Computed values

Within PBEsol, CoPtCu in Imm2 is found to have a lowest optical phonon frequency at Γ (imaginary shown as negative) of 145.2 cm⁻¹.

tetragonal HfWGe2Si2 in #99 (using the NbWGe2Si2 cell parameters) was studied in rev-vdW-DF2, where its theoretical electronic band gap equals 0.00 eV.

Within r²SCAN, SbTeSe in C2/m is found to have an a-axis length of 14.38 angstrom, a b lattice parameter of 4.218 angstrom, a lattice parameter c of 6.895 angstrom, a density ρ of 5.729 g/cm3, a mean nearest-neighbour distance of 2.643 angstrom and a lattice angle β of the conventional cell of 114.5 °.

tetragonal AgCuHgSiS4 in #82 was studied in HISS, where its theoretical electronic band gap equals 2.13 eV.

Within MACE-MPA-0+D3(BJ) (machine-learned potential), NaCd2ScSe3S in Cm is found to have a G_Hill of 8.56 GPa, a polycrystalline Young's modulus (Hill) of 23.93 GPa, a Poisson's ratio (Voigt–Reuss–Hill average) of 0.397, a longitudinal wave speed cL in a polycrystal of 3.483 km/s, an isotropic aggregate VS of 1.440 km/s and a Debye temperature from elastic constants of 159.3 K.

FrAgO2 in Cmcm was studied in PBEsol, where its cell volume per atom equals 24.6 Å³/atom.

SnB2ZrS3O3 in P1 was studied in HSE06, where its bulk modulus B0 equals 39 GPa.

monoclinic BAl2N3 in #9 ((100) biaxial strain, ε = +1%) was studied in rev-vdW-DF2, where its theoretical electronic band gap equals 2.99 eV.

Within HSE06, SrPtSO6 in P312 is found to have a theoretical minimum direct band gap of 4.028 eV.

Within MACE-MPA-0 (machine-learned potential), CsRbHOCl in P1 is found to have a lowest optical phonon frequency at Γ (imaginary shown as negative) of 37.98 cm⁻¹.

rhombohedral AlBN2 in #160 was studied in TM, where its cell volume per atom equals 8.2 Å³/atom.

Within LDA, cubic Ni6Zn2C in #225 is found to have a theoretical electronic band gap of 0.00 eV.

monoclinic Sr4GeTeI2 in #10 (+1.5% strain applied along the [100] axis) was studied in r²SCAN, where its cell volume per atom equals 39.2 Å³/atom.

orthorhombic In2Al3As3Bi2 in #44 (using the In2Al3As3Sb2 cell parameters) was studied in PBEsol, where its lowest optical phonon frequency at Γ (imaginary shown as negative) equals 12.77 cm⁻¹.

Within PET-OMat-S (machine-learned potential), orthorhombic Zr2TiCu2In3 in #38 is found to have a G_Hill of 45.32 GPa, a polycrystalline Young's modulus (Hill) of 118.1 GPa, a Poisson's ratio (Voigt–Reuss–Hill average) of 0.303, a longitudinal wave speed cL in a polycrystal of 4.592 km/s, an isotropic aggregate VS of 2.441 km/s and a Debye temperature from elastic constants of 303.5 K.

Experimentally, Cu (Fm-3m) has a plasma energy of 8.8 eV (Drude fit to optical data). Within optB86b-vdW, cubic Cu in #225 is found to have an electronic density of states near the Fermi level (within about 0.2 eV) of 0.297 states/eV per atom, a Fermi-surface average of vF of 11.05 10⁵ m/s, a Drude plasma energy ħω_p averaged over directions of 9.078 eV and a mean ρ0 × λ over crystal directions of 6.644 10⁻¹⁶ Ω m².

trigonal YScGaN3 in #156 (+0.5% strain applied along the [1-100] axis) was studied in HSE06, where its theoretical electronic band gap equals 1.82 eV.

NiAl2 in Fm-3m was studied in EAM (force field), where its cell volume per atom equals 17.0 Å³/atom.

Measurements on unstrained HfS2 (P-3m1) find a band gap of 2.0 eV (indirect). Within HSE06+D3(BJ), 1T-HfS2 in P-3m1 (+1.2% uniaxial strain along [1-100]) is found to have a theoretical electronic band gap of 1.84 eV.

tetragonal PdAuAgIn in #119 was studied in MACE-MPA-0 (machine-learned potential), where its cell volume per atom equals 17.9 Å³/atom.

Within HSE06, orthorhombic ScZrZn2 in #38 is found to have an electronic density of states near the Fermi level (within about 0.2 eV) of 0.570 states/eV per atom and a Fermi-surface average of vF of 3.391 10⁵ m/s.

Within GW (G₀W₀@r2SCAN), monoclinic CaMg2In2N4 in #8 is found to have a theoretical minimum direct band gap of 1.570 eV.

NaLa2FeO6 in R-3 was studied in PBEsol, where its lowest optical phonon frequency at Γ (imaginary shown as negative) equals 87.14 cm⁻¹.

C4N6 in Cmce was studied in r2SCAN+D3(BJ) (remark: without LO-TO splitting), where its ω_max(Γ) equals 2341 cm⁻¹.